First-principles data

compound; space group; case; method; result; lab value
AlNbO4; Pbcn; (010) surface, 5.6 Å film; MACE-MPA-0 (machine-learned potential); surface energy σ 0.56 J m-2; -
Pd3CuSn4; P-3m1; -; optB88-vdW; density of electronic states g(E) within roughly 0.2 eV on either side of the Fermi level 0.400 states/eV per atom; -
FeB-type HfSi; Pnma; (100) surface, 6.9 Å film; DFT-r2SCAN; density of electronic states g(E) within roughly 0.2 eV on either side of the Fermi level 0.397 states/eV per atom; -
Ta4CN; P-3m1; B dopant on a C site, substitution level 1/4; DFT-PBEsol; density of electronic states g(E) within roughly 0.4 eV on either side of the Fermi level 0.330 states/eV per atom; -
PbGe; F-43m; neutral vacant Pb site, 32 atoms per supercell; vdW-DF-C09; density of electronic states g(E) within roughly 0.4 eV on either side of the Fermi level 0.321 states/eV per atom; -
ZrN(10-10) surface; P6_3/mmc; 8.2 Å slab; DFT (LDA); "mean distance to the closest neighbouring atom 2.210 Å; slab thickness between the outermost nuclei 6.830 Å; minimum atomic pair distance r_min 2.177 Å"; -
hexagonal-diamond Ge(11-20) surface; -; 4.0 Å thick hydrogen-passivated film; PW91; ionization potential 5.40 eV; -
GaPO4(100) surface; I-4; 7.4 Å slab; DFT-PBEsol; calculated E_g 3.18 eV; bulk GaPO4 (P3121): band gap = 7.1 eV
AlVO4; P6_3mc; Pb dopant on an Al site, substitution level 1/6; DFT (LDA); "cell spin magnetic moment 1 μB; highest spin moment of any atom 0.342 μB"; -
Cd2HgSeTe2(11-20) surface; P3m1; 4.5 Å slab; DFT (LDA); ionization potential 5.52 eV; -
CdCl2(001) surface; Pnnm; 3.9 Å slab; DFT-PBEsol; calculated E_g 3.44 eV; bulk CdCl2 (phase not stated): band gap = 6.7 eV (35 K, approximate, onset of interband transition above exciton peak, reflectance)
NaYF4; R-3m; O dopant on a F site (10-fold site), 6.25% O doping; DFT-PBEsol; "cell spin magnetic moment 1 μB; highest spin moment of any atom 0.760 μB"; -